Relaxed structures from a DFT study of interstitial As in Sb2S3 (Pnma)

They can include metastable forms and reference structures, such as a clean host or a free molecule. Learned potentials proposed many of the starting structures, and made any amorphous part.

A periodic cell (1 As, 36 S and 24 Sb atoms, charge -1), relaxed in DD-RSH-CAM:
61
Lattice="0 0 -11.2231 0 -11.4668 0 -11.522 0 0" pbc="T T T"
Sb -11.497 -10.199 -11.134
Sb -7.717 -10.216 -11.15
Sb -9.561 -6.872 -10.263
Sb -5.796 -6.809 -10.267
Sb -1.784 -6.808 -10.256
S -9.634 -1.492 -10.107
S -5.806 -1.537 -10.149
S -1.943 -1.525 -10.145
S -9.596 -9.183 -9.399
S -5.792 -9.017 -9.179
S -1.839 -9.035 -9.197
Sb -7.73 -2.607 -8.864
Sb -3.872 -2.582 -8.896
Sb -0.016 -2.591 -8.862
S -3.807 -6.159 -8.523
S -11.354 -6.227 -8.44
S -7.81 -6.224 -8.442
S -7.654 -0.591 -7.401
S -3.864 -0.588 -7.386
S -0.067 -0.572 -7.394
Sb -3.816 -8.272 -7.249
Sb -11.493 -8.297 -7.068
Sb -7.655 -8.302 -7.108
S -9.602 -3.439 -6.66
S -5.752 -3.469 -6.588
S -1.953 -3.456 -6.585
S -5.756 -7.267 -5.808
S -1.884 -7.262 -5.784
S -9.575 -7.277 -5.65
Sb -5.811 -1.203 -5.652
Sb -1.941 -1.192 -5.654
Sb -9.632 -1.176 -5.626
Sb -11.492 -4.537 -4.85
Sb -7.726 -4.542 -4.866
Sb -3.844 -4.531 -4.839
S -11.389 -10.283 -4.6
S -7.823 -10.311 -4.606
S -3.89 -10.103 -4.583
S -11.508 -2.265 -3.919
S -7.723 -2.271 -3.918
S -3.848 -2.299 -3.855
Sb -9.602 -9.022 -3.497
Sb -5.827 -8.933 -3.458
Sb -1.935 -8.939 -3.457
S -9.607 -5.15 -3.101
S -5.853 -5.113 -3.14
S -1.835 -5.112 -3.124
S -3.864 -7.446 -2.469
S -5.734 -10.903 -1.722
S -1.967 -10.917 -1.717
S -9.592 -10.897 -1.555
Sb -9.592 -3.177 -1.561
Sb -5.771 -3.172 -1.566
Sb -1.886 -3.165 -1.56
S -7.601 -7.937 -0.793
S -0.043 -7.936 -0.818
As -3.801 -8.035 -0.371
S -3.829 -4.292 -0.367
S -11.494 -4.282 -0.312
S -7.689 -4.284 -0.322
Sb -3.852 -10.637 -0.1

A periodic cell (1 As, 36 S and 24 Sb atoms, charge -2, net moment 1 μB), relaxed in DD-RSH-CAM:
61
Lattice="0 0 -11.2231 0 -11.4668 0 -11.522 0 0" pbc="T T T"
Sb -5.726 -6.958 -10.362
Sb -1.941 -6.944 -10.366
Sb -9.598 -6.868 -10.292
S -5.804 -1.602 -10.104
S -1.927 -1.564 -10.08
S -9.606 -1.512 -10.056
S -9.617 -9.194 -9.474
S -1.829 -9.051 -9.105
S -5.839 -9.047 -9.083
Sb -7.752 -2.648 -8.779
Sb -3.832 -2.609 -8.767
Sb -11.5 -2.604 -8.744
S -3.825 -6.161 -8.56
S -11.391 -6.187 -8.548
S -7.814 -6.188 -8.538
S -7.636 -0.592 -7.371
S -3.86 -0.57 -7.358
S -0.031 -0.542 -7.369
Sb -3.838 -8.241 -7.256
Sb -7.657 -8.238 -7.181
Sb -0.025 -8.239 -7.181
S -9.596 -3.4 -6.619
S -1.923 -3.411 -6.582
S -5.74 -3.442 -6.541
S -5.78 -7.191 -5.839
S -1.882 -7.206 -5.814
S -9.593 -7.153 -5.65
Sb -5.766 -1.179 -5.595
Sb -1.889 -1.174 -5.59
Sb -9.575 -1.127 -5.591
Sb -11.486 -4.51 -4.752
Sb -7.683 -4.511 -4.758
S -11.42 -10.185 -4.672
S -7.859 -10.213 -4.695
Sb -3.862 -4.526 -4.74
S -3.902 -10.052 -4.599
S -11.516 -2.215 -3.878
S -7.706 -2.213 -3.874
S -3.812 -2.251 -3.847
Sb -9.622 -8.856 -3.679
Sb -5.824 -8.854 -3.483
Sb -1.944 -8.881 -3.488
S -5.806 -5.019 -3.065
S -9.596 -5.094 -3.03
S -1.847 -5.071 -3.049
S -3.896 -7.465 -2.336
S -5.894 -10.963 -1.921
S -1.835 -11.011 -1.928
S -9.612 -10.903 -1.611
Sb -9.571 -3.126 -1.438
Sb -1.901 -3.108 -1.427
Sb -5.67 -3.008 -1.359
S -7.581 -7.968 -0.854
S -0.1 -7.964 -0.884
Sb -3.866 -11.345 -0.474
As -3.836 -8.459 -0.339
S -11.474 -4.272 -0.255
S -7.66 -4.251 -0.282
S -3.81 -4.306 -0.291
Sb -7.743 -10.252 -0.036
Sb -11.502 -10.239 -0.042

A periodic cell (1 As, 36 S and 24 Sb atoms, charge -3), relaxed in DD-RSH-CAM with forces of up to 0.11 eV/Å left:
61
Lattice="0 0 -11.2231 0 -11.4668 0 -11.522 0 0" pbc="T T T"
Sb -1.904 -6.923 -10.503
Sb -5.658 -6.904 -10.45
Sb -9.557 -6.844 -10.155
S -5.83 -1.535 -10.105
S -2.017 -1.549 -10.121
S -9.579 -1.511 -9.998
S -9.61 -9.159 -9.294
S -5.74 -9.013 -9.162
S -1.891 -9.01 -9.205
Sb -7.748 -2.828 -9
Sb -3.77 -2.611 -8.751
S -3.802 -6.155 -8.559
Sb -11.458 -2.637 -8.571
S -11.421 -6.183 -8.433
S -7.77 -6.232 -8.45
Sb -3.844 -8.28 -7.369
S -7.517 -0.671 -7.4
S -3.896 -0.58 -7.359
S -0.155 -0.476 -7.419
Sb -7.649 -8.369 -7.248
Sb -0.025 -8.293 -7.216
S -9.682 -3.336 -6.826
S -1.955 -3.407 -6.633
S -5.71 -3.531 -6.469
S -5.764 -7.253 -5.86
S -9.579 -7.288 -5.708
S -1.885 -7.264 -5.734
Sb -9.455 -1.109 -5.662
Sb -5.771 -1.192 -5.646
Sb -1.802 -1.192 -5.599
S -7.891 -10.265 -4.678
Sb -7.828 -4.573 -4.742
Sb -4.18 -4.583 -4.709
Sb -0.006 -4.563 -4.664
S -11.505 -10.206 -4.617
S -3.942 -10.083 -4.501
S -11.469 -2.21 -3.977
S -7.835 -2.201 -4.001
S -3.792 -2.359 -3.762
Sb -9.644 -8.889 -3.703
Sb -1.98 -8.78 -3.595
Sb -5.826 -8.714 -3.563
S -6.088 -5.074 -3.134
S -1.702 -5.157 -2.991
S -9.614 -5.11 -2.985
S -3.958 -7.221 -2.517
S -1.781 -11.13 -1.848
S -5.921 -10.844 -1.817
S -9.611 -10.917 -1.58
Sb -1.755 -3.192 -1.428
Sb -5.195 -2.329 -1.29
Sb -9.573 -3.162 -1.235
S -0.064 -8.003 -0.866
S -7.611 -7.918 -0.78
As -3.81 -8.324 -0.558
S -3.763 -4.204 -0.395
Sb -3.759 -11.395 -0.33
Sb -0.036 -10.302 -0.084
Sb -7.697 -10.246 -0.056
S -11.458 -4.337 -0.134
S -7.843 -4.311 -0.038

A periodic cell (36 S and 24 Sb atoms), relaxed in HSE06:
60
Lattice="0 0 -11.2231 0 -11.4668 0 -11.522 0 0" pbc="T T T"
Sb -11.511 -10.269 -11.207
Sb -9.576 -6.915 -10.458
Sb -5.732 -6.917 -10.453
Sb -1.889 -6.911 -10.455
S -5.777 -1.445 -10.162
S -1.948 -1.433 -10.158
S -9.62 -1.446 -10.12
S -9.597 -9.151 -9.477
S -5.752 -9.152 -9.473
S -1.914 -9.154 -9.483
Sb -7.697 -2.521 -8.882
Sb -3.855 -2.502 -8.919
Sb -0.017 -2.509 -8.87
S -11.515 -6.261 -8.729
S -7.673 -6.259 -8.729
S -3.824 -6.258 -8.727
S -7.649 -0.546 -7.351
S -3.839 -0.544 -7.357
S -0.025 -0.535 -7.349
Sb -11.495 -8.234 -7.186
Sb -7.657 -8.234 -7.188
Sb -3.819 -8.231 -7.183
S -9.598 -3.401 -6.633
S -5.735 -3.43 -6.576
S -1.927 -3.432 -6.58
S -9.579 -7.171 -5.931
S -5.739 -7.167 -5.933
S -1.895 -7.172 -5.929
Sb -9.554 -1.201 -5.6
Sb -5.715 -1.165 -5.643
Sb -1.872 -1.18 -5.61
Sb -3.837 -4.515 -4.907
Sb -11.519 -4.552 -4.84
Sb -7.668 -4.551 -4.829
S -7.701 -10.013 -4.534
S -3.862 -10.009 -4.531
S -0.02 -10.024 -4.529
S -11.509 -2.29 -3.898
S -7.699 -2.292 -3.892
S -3.838 -2.311 -3.863
Sb -9.615 -8.966 -3.266
Sb -1.933 -8.952 -3.265
Sb -5.78 -8.95 -3.267
S -9.597 -5.184 -3.113
S -5.79 -5.179 -3.126
S -1.883 -5.183 -3.135
S -9.596 -10.942 -1.724
S -5.765 -10.926 -1.733
S -1.925 -10.925 -1.73
Sb -9.578 -3.215 -1.565
Sb -5.741 -3.206 -1.597
Sb -1.889 -3.216 -1.598
S -11.515 -8.038 -0.976
S -7.68 -8.034 -0.979
S -3.84 -8.031 -0.984
S -3.82 -4.286 -0.359
S -11.497 -4.284 -0.316
S -7.662 -4.274 -0.321
Sb -7.665 -10.273 -0.003
Sb -3.828 -10.271 -0.005

A periodic cell (1 As, 36 S and 24 Sb atoms, net moment 1 μB), relaxed in HSE06:
61
Lattice="0 0 -11.2231 0 -11.4668 0 -11.522 0 0" pbc="T T T"
Sb -3.905 -10.395 -11.164
Sb -0.072 -10.352 -11.193
As -2.654 -4.263 -10.76
Sb -1.948 -7.102 -10.382
Sb -9.621 -6.994 -10.426
Sb -5.81 -7.174 -10.317
S -5.713 -1.509 -10.243
S -9.551 -1.435 -10.211
S -1.843 -1.334 -10.131
S -9.631 -9.226 -9.454
S -1.943 -9.371 -9.397
S -5.818 -9.435 -9.348
Sb -7.636 -2.517 -8.963
Sb -11.478 -2.465 -8.914
Sb -3.808 -2.411 -8.777
S -3.873 -6.422 -8.691
S -7.739 -6.317 -8.661
S -0.053 -6.316 -8.726
S -7.631 -0.533 -7.455
S -11.465 -0.475 -7.42
S -3.816 -0.372 -7.366
Sb -3.847 -8.361 -7.093
Sb -7.711 -8.289 -7.13
Sb -0.015 -8.269 -7.132
S -9.569 -3.368 -6.704
S -5.675 -3.344 -6.699
S -1.9 -3.322 -6.714
S -9.63 -7.185 -5.891
S -5.763 -7.229 -5.907
S -1.935 -7.2 -5.903
Sb -9.575 -1.115 -5.735
Sb -5.733 -1.117 -5.665
Sb -1.891 -1.111 -5.647
Sb -7.624 -4.513 -5.001
Sb -11.439 -4.492 -4.94
Sb -3.761 -4.459 -4.914
S -7.724 -10.018 -4.512
S -3.882 -10.026 -4.488
S -0.06 -10.018 -4.515
S -7.6 -2.279 -4
S -11.46 -2.218 -4.044
S -3.79 -2.211 -3.965
S -9.536 -5.069 -3.262
S -5.754 -5.123 -3.286
Sb -9.646 -8.979 -3.223
Sb -5.817 -8.98 -3.212
Sb -1.961 -8.974 -3.217
S -1.854 -5.074 -3.149
S -9.658 -10.984 -1.757
S -5.811 -10.986 -1.726
S -1.953 -10.967 -1.72
Sb -5.815 -3.179 -1.694
Sb -9.484 -3.066 -1.703
Sb -1.605 -3.099 -1.633
S -7.743 -8.131 -0.982
S -0.029 -8.096 -0.953
S -3.895 -8.145 -0.902
S -11.26 -4.216 -0.458
S -7.702 -4.223 -0.477
S -4.598 -4.85 -0.317
Sb -7.767 -10.376 0.001

A periodic cell (36 S and 24 Sb atoms), relaxed in DD-RSH-CAM:
60
Lattice="0 0 -11.2231 0 -11.4668 0 -11.522 0 0" pbc="T T T"
Sb -7.687 -10.282 -11.216
Sb -3.846 -10.283 -11.219
Sb -0.004 -10.279 -11.199
Sb -9.581 -6.921 -10.448
Sb -5.739 -6.927 -10.442
Sb -1.898 -6.921 -10.446
S -5.788 -1.457 -10.161
S -9.627 -1.459 -10.129
S -1.954 -1.449 -10.148
S -9.601 -9.163 -9.469
S -5.757 -9.163 -9.456
S -1.917 -9.165 -9.466
Sb -7.707 -2.524 -8.867
Sb -3.869 -2.521 -8.91
Sb -0.025 -2.521 -8.865
S -11.512 -6.27 -8.715
S -7.681 -6.265 -8.713
S -3.829 -6.264 -8.713
S -3.85 -0.551 -7.352
S -7.669 -0.55 -7.346
S -0.025 -0.545 -7.343
Sb -11.504 -8.245 -7.166
Sb -7.658 -8.245 -7.173
Sb -3.822 -8.245 -7.175
S -9.605 -3.415 -6.615
S -5.753 -3.439 -6.572
S -1.93 -3.437 -6.583
S -9.581 -7.188 -5.904
S -5.74 -7.178 -5.917
S -1.903 -7.182 -5.914
Sb -9.578 -1.202 -5.593
Sb -5.734 -1.175 -5.628
Sb -1.901 -1.187 -5.604
Sb -3.849 -4.53 -4.888
Sb -7.681 -4.553 -4.835
Sb -0.009 -4.557 -4.84
S -7.704 -10.025 -4.525
S -3.867 -10.021 -4.528
S -0.024 -10.037 -4.519
S -11.521 -2.296 -3.884
S -7.702 -2.298 -3.878
S -3.847 -2.308 -3.869
Sb -9.621 -8.97 -3.261
Sb -5.781 -8.957 -3.257
Sb -1.942 -8.962 -3.261
S -9.607 -5.192 -3.11
S -5.781 -5.187 -3.123
S -1.901 -5.188 -3.127
S -9.603 -10.935 -1.722
S -5.766 -10.936 -1.725
S -1.933 -10.938 -1.721
Sb -9.585 -3.22 -1.564
Sb -5.752 -3.216 -1.576
Sb -1.901 -3.221 -1.581
S -7.683 -8.039 -0.972
S -3.843 -8.035 -0.969
S -0.002 -8.041 -0.969
S -11.506 -4.297 -0.312
S -7.662 -4.294 -0.32
S -3.83 -4.298 -0.338

A periodic cell (1 As, 36 S and 24 Sb atoms, net moment 1 μB), relaxed in DD-RSH-CAM:
61
Lattice="0 0 -11.2231 0 -11.4668 0 -11.522 0 0" pbc="T T T"
Sb -7.767 -10.378 -11.222
Sb -3.905 -10.398 -11.163
Sb -0.072 -10.355 -11.192
As -2.659 -4.266 -10.755
Sb -1.948 -7.101 -10.38
Sb -9.621 -6.991 -10.428
Sb -5.81 -7.174 -10.316
S -5.711 -1.509 -10.248
S -9.551 -1.434 -10.215
S -1.841 -1.334 -10.135
S -9.631 -9.226 -9.454
S -1.942 -9.376 -9.392
S -5.82 -9.438 -9.345
Sb -7.635 -2.521 -8.966
Sb -11.477 -2.469 -8.914
Sb -3.807 -2.414 -8.775
S -3.873 -6.421 -8.688
S -7.74 -6.313 -8.659
S -0.054 -6.313 -8.725
S -7.631 -0.532 -7.458
S -11.465 -0.474 -7.422
S -3.816 -0.368 -7.366
Sb -3.845 -8.365 -7.09
Sb -7.71 -8.29 -7.128
Sb -0.014 -8.271 -7.13
S -9.567 -3.37 -6.706
S -5.675 -3.346 -6.701
S -1.899 -3.323 -6.717
S -9.629 -7.182 -5.887
S -5.762 -7.226 -5.903
S -1.934 -7.198 -5.899
Sb -9.574 -1.113 -5.734
Sb -5.734 -1.115 -5.664
Sb -1.89 -1.107 -5.647
Sb -7.624 -4.515 -5.002
Sb -11.438 -4.494 -4.942
Sb -3.761 -4.461 -4.916
S -7.725 -10.02 -4.516
S -3.884 -10.028 -4.491
S -0.061 -10.02 -4.519
S -7.601 -2.277 -3.998
S -11.46 -2.217 -4.042
S -3.791 -2.209 -3.965
S -9.535 -5.071 -3.26
S -5.753 -5.124 -3.284
Sb -9.648 -8.976 -3.223
Sb -5.818 -8.978 -3.213
Sb -1.962 -8.971 -3.218
S -1.853 -5.074 -3.15
S -9.658 -10.987 -1.759
S -5.811 -10.988 -1.728
S -1.953 -10.97 -1.722
Sb -5.813 -3.173 -1.695
Sb -9.483 -3.064 -1.699
Sb -1.607 -3.094 -1.636
S -7.743 -8.129 -0.984
S -0.031 -8.093 -0.954
S -3.894 -8.143 -0.902
S -11.263 -4.217 -0.457
S -7.7 -4.223 -0.473
S -4.601 -4.856 -0.318

A periodic cell (1 As, 36 S and 24 Sb atoms, atomic moments summing to 0.6 μB), relaxed in r2SCAN+rVV10:
61
Lattice="0 0 -11.2231 0 -11.4668 0 -11.522 0 0" pbc="T T T"
Sb -3.901 -10.406 -11.167
Sb -0.07 -10.358 -11.199
As -2.655 -4.281 -10.735
Sb -1.949 -7.087 -10.372
Sb -9.62 -6.964 -10.429
Sb -5.812 -7.156 -10.308
S -5.708 -1.516 -10.266
S -9.548 -1.43 -10.231
S -1.834 -1.329 -10.147
S -1.94 -9.386 -9.375
S -9.63 -9.221 -9.449
S -5.82 -9.446 -9.331
Sb -7.635 -2.549 -8.974
Sb -11.471 -2.491 -8.919
Sb -3.8 -2.439 -8.774
S -3.877 -6.401 -8.66
S -0.052 -6.281 -8.708
S -7.739 -6.277 -8.643
S -7.634 -0.52 -7.48
S -11.463 -0.459 -7.441
S -3.815 -0.357 -7.383
Sb -3.844 -8.385 -7.078
Sb -7.707 -8.302 -7.124
Sb -0.012 -8.282 -7.121
S -9.57 -3.382 -6.715
S -5.681 -3.361 -6.711
S -1.899 -3.338 -6.731
S -9.625 -7.174 -5.876
S -5.761 -7.218 -5.89
S -1.932 -7.186 -5.887
Sb -9.573 -1.102 -5.735
Sb -5.736 -1.104 -5.67
Sb -1.888 -1.095 -5.651
Sb -7.629 -4.533 -4.998
Sb -11.444 -4.514 -4.933
Sb -3.766 -4.483 -4.911
S -7.726 -10.022 -4.537
S -3.884 -10.029 -4.505
S -0.063 -10.02 -4.539
S -7.604 -2.273 -3.988
S -11.461 -2.216 -4.033
S -3.792 -2.208 -3.957
S -5.758 -5.148 -3.267
Sb -5.819 -8.951 -3.225
Sb -9.647 -8.95 -3.235
Sb -1.961 -8.942 -3.229
S -9.538 -5.1 -3.238
S -1.863 -5.104 -3.122
S -9.659 -10.997 -1.786
S -5.808 -11 -1.754
S -1.952 -10.979 -1.748
Sb -5.813 -3.153 -1.69
Sb -9.482 -3.057 -1.682
Sb -1.616 -3.085 -1.619
S -7.738 -8.111 -1.002
S -0.033 -8.072 -0.97
S -3.892 -8.129 -0.913
S -7.699 -4.244 -0.458
S -11.264 -4.235 -0.441
S -4.602 -4.853 -0.307
Sb -7.763 -10.384 -0.006

A periodic cell (1 As, 36 S and 24 Sb atoms, charge +2, atomic moments summing to 0.6 μB), relaxed in r2SCAN+rVV10:
61
Lattice="0 0 -11.2231 0 -11.4668 0 -11.522 0 0" pbc="T T T"
Sb -11.506 -10.264 -11.157
Sb -4.053 -10.006 -11.127
Sb -9.624 -6.876 -10.472
Sb -1.924 -6.852 -10.469
Sb -5.807 -6.768 -10.444
S -9.572 -1.481 -10.114
S -5.763 -1.425 -10.129
S -1.976 -1.222 -9.959
S -5.791 -9.088 -9.456
S -9.596 -9.115 -9.404
S -1.958 -9.109 -9.441
Sb -7.647 -2.579 -8.919
Sb -3.922 -2.543 -8.771
S -7.681 -6.213 -8.671
S -3.852 -6.202 -8.673
S -0.027 -6.226 -8.663
Sb -11.363 -2.621 -8.727
S -0.02 -0.539 -7.366
Sb -11.446 -8.329 -7.318
Sb -3.923 -8.285 -7.276
S -7.656 -0.55 -7.334
S -3.852 -0.532 -7.291
Sb -7.686 -8.235 -7.137
S -9.638 -3.42 -6.698
S -1.901 -3.476 -6.606
S -5.72 -3.435 -6.603
S -1.929 -7.278 -5.936
S -9.612 -7.203 -5.914
S -5.753 -7.171 -5.878
Sb -9.562 -1.17 -5.635
Sb -5.78 -1.172 -5.59
Sb -1.907 -1.23 -5.549
Sb -3.855 -4.625 -4.951
Sb -11.477 -4.634 -4.904
Sb -7.651 -4.633 -4.746
S -3.915 -10.051 -4.555
S -0.038 -10.047 -4.589
S -7.739 -10.005 -4.54
S -7.718 -2.311 -3.899
S -3.77 -2.408 -3.837
S -0.005 -2.397 -3.837
Sb -1.978 -8.699 -3.722
Sb -9.668 -8.904 -3.31
Sb -5.816 -8.876 -3.315
S -1.891 -5.52 -3.263
S -9.571 -5.234 -3.075
S -5.753 -5.207 -3.098
S -1.665 -11.039 -1.8
Sb -1.83 -3.489 -1.807
S -9.63 -10.935 -1.747
S -5.817 -10.869 -1.735
Sb -9.571 -3.194 -1.544
Sb -5.714 -3.174 -1.548
S -7.724 -7.969 -0.972
S -3.865 -7.852 -1.031
S -0.022 -8.016 -0.944
As -2.903 -1.132 -0.785
S -11.476 -4.29 -0.287
S -7.627 -4.282 -0.285
S -3.805 -4.277 -0.325
Sb -7.762 -10.283 -0.086

A periodic cell (1 As, 36 S and 24 Sb atoms, atomic moments summing to 0.6 μB), relaxed in r2SCAN+rVV10:
61
Lattice="0 0 -11.2231 0 -11.4668 0 -11.522 0 0" pbc="T T T"
As -3.106 -1.451 -10.977
Sb -9.521 -6.816 -10.482
Sb -5.692 -6.839 -10.511
Sb -1.861 -6.796 -10.542
S -1.158 -0.881 -10.181
S -9.583 -1.49 -10.03
S -6.019 -1.499 -10.046
S -1.87 -9.072 -9.574
S -9.545 -9.09 -9.487
S -5.73 -9.127 -9.519
Sb -4.144 -2.648 -8.869
Sb -7.8 -2.678 -8.804
Sb -11.469 -2.582 -8.798
S -11.475 -6.202 -8.733
S -7.626 -6.204 -8.701
S -3.81 -6.221 -8.739
S -3.898 -0.629 -7.365
Sb -11.463 -8.25 -7.261
Sb -7.636 -8.252 -7.253
Sb -3.801 -8.259 -7.26
S -7.746 -0.634 -7.25
S -0.002 -0.586 -7.22
S -9.678 -3.46 -6.498
S -5.822 -3.518 -6.454
S -1.969 -3.524 -6.53
S -9.556 -7.179 -5.95
S -1.877 -7.173 -5.983
S -5.698 -7.18 -5.949
Sb -5.839 -1.219 -5.556
Sb -1.995 -1.249 -5.576
Sb -9.653 -1.199 -5.487
Sb -7.711 -4.631 -4.751
Sb -3.873 -4.638 -4.837
Sb -0.025 -4.629 -4.819
S -7.657 -10.027 -4.612
S -3.828 -10.013 -4.602
S 0 -9.981 -4.597
S -7.713 -2.351 -3.771
S -3.861 -2.395 -3.757
S -0.08 -2.372 -3.777
Sb -9.575 -8.898 -3.363
Sb -5.746 -8.919 -3.367
Sb -1.917 -8.814 -3.41
S -1.946 -5.376 -3.105
S -5.82 -5.274 -3.047
S -9.65 -5.213 -3.008
S -9.546 -10.923 -1.845
S -5.71 -10.92 -1.78
S -1.886 -10.798 -1.828
Sb -1.959 -3.294 -1.715
Sb -5.81 -3.242 -1.57
Sb -9.648 -3.184 -1.512
S -11.463 -7.755 -1.156
S -3.823 -7.813 -1.112
S -7.653 -7.978 -1.04
S -3.925 -4.403 -0.342
S -7.734 -4.302 -0.257
Sb -11.474 -10.044 -0.179
S -0.054 -4.217 -0.221
Sb -7.665 -10.235 -0.062
Sb -3.816 -10.112 -0.115
